Calculated properties

[PET-MAD-S 1.6 (machine-learned potential)] tetragonal TiSrO3 [#140]: volume per atom = 12 Å3/atom; vs measured: volume = 11.84 Å³/atom (diffraction)